Computed values

rock-salt SnTe(001), t_film = 18.9 Å
functional: PBE
E_vac − E_CBM: 3.67 eV
expt.: SnTe (Fm-3m): electron affinity 4.2 eV (8e+20 carriers per cm³, from Al-Al2O3-SnTe junction, tunnelling)

Ge2 N4 Sn1(010) [P2₁/m, no. 11], t_film = 6.4 Å
functional: SCAN
E_vac − E_CBM: 5.37 eV

Al1 Ga1 O3(0001) [R-3, no. 148], t_film = 8.9 Å
functional: PBE
E_vac − E_CBM: 3.08 eV

Cd1 Mg1 O3 Zn1(010) [Cm, no. 8], t_film = 10.0 Å
functional: r2SCAN+D3(BJ)
E_vac − E_CBM: 4.18 eV

alpha-quartz SiO₂(0001) [P3₁21, no. 152], t_film = 10.9 Å
functional: HSEsol
E_vac − E_CBM: 4.31 eV
expt.: SiO2 (amorphous): electron affinity 0.9 eV (300 K, approximate)

cubic diamond (C), (111) facet, slab thickness 12.3 Å, H-passivated
functional: r2SCAN+D4
E_vac − E_CBM: 0.43 eV

rutile-type ZrO₂(100), t_film = 9.7 Å
functional: PBEsol
E_vac − E_CBM: 3.63 eV
expt.: ZrO2 (phase not stated): electron affinity 2.4 eV

wolframite-type MgWO₄(010) [P2/c, no. 13], t_film = 11.5 Å
functional: HSE06
E_vac − E_CBM: 3.17 eV

As1 Cd1(010) [Pbca, no. 61], t_film = 7.8 Å
functional: HSE06@PBE
E_vac − E_CBM: 3.67 eV

CdSe, (110) film, about 9 Å thick, with Te for the outermost Se
functional: LDA
E_vac − E_CBM: 4.40 eV

rutile GeO₂(100), t_film = 11.0 Å
functional: TPSS
E_vac − E_CBM: 6.00 eV

PbGeSSe [Pmn21], (100) surface, 4.1 Å film
functional: LDA
E_vac − E_CBM: 4.04 eV

Pb3S2Se [C2/m], (100) surface, 12.9 Å film
functional: PBEsol
E_vac − E_CBM: 3.53 eV

rock-salt NaF(001) [Fm-3m, no. 225], t_film = 9.0 Å
functional: PBE
E_vac − E_CBM: 0.97 eV

ordered Mg₀.₅Zn₀.₅O(100) [Pmn2₁, no. 31], t_film = 6.5 Å
functional: PW91
E_vac − E_CBM: 3.32 eV

Al1 As1 In1 P1(11-20) [R3m, no. 160], t_film = 6.1 Å
functional: HSE06@PBE
E_vac − E_CBM: 4.60 eV

ordered AlP₀.₅As₀.₅(010) [Cm, no. 8], t_film = 7.9 Å
functional: PBE
E_vac − E_CBM: 4.28 eV

HfZrS4 [C2/m], sheet, 1 layer
functional: PBE+D3(BJ)
E_vac − E_CBM: 5.27 eV

Cd1 Pb1 Se1 Te1(11-20) [R3m, no. 160], t_film = 4.4 Å
functional: HSE06@PBE
E_vac − E_CBM: 2.99 eV

O6 Pb2 Ta1 Y1(010) [Amm2, no. 38], t_film = 9.3 Å
functional: PBE
E_vac − E_CBM: 3.56 eV

zinc-blende ZnS [F-43m], (110) surface, 11.6 Å film
functional: LAK
E_vac − E_CBM: 3.21 eV
expt.: electron affinity 3.8 eV ((110) face, photoemission ionisation energy minus band gap)

SnSeS, sheet
functional: PBEsol
remark: doubtful
E_vac − E_CBM: 5.26 eV

As1 Na3 S4(001) [I-43m, no. 217], t_film = 10.5 Å
functional: LDA
E_vac − E_CBM: 4.36 eV

Cl3 Cr1 Cs1(100) [C2/m, no. 12], t_film = 6.2 Å
functional: r2SCAN
remark: not the ground state
E_vac − E_CBM: 2.69 eV